olivine lithium iron phosphate (uniaxial [100] strain of +1%) was studied in GGA-PBEsol (remark: not the ground state), where its net magnetic moment μ equals 0.57 μB per atom. In the lab, unstrained LiFePO4 (orthorhombic olivine, Pnma) shows a saturation moment per atom of 0.6286 μB (single crystal, in a saturating field, 5 K, pulsed-field magnetization). the Co-Pd-Ni compound Co$_{10}$Pd$_5$Ni in No. 6 was studied in GGA-PBEsol, where its net magnetic moment μ equals 1.27 μB per atom.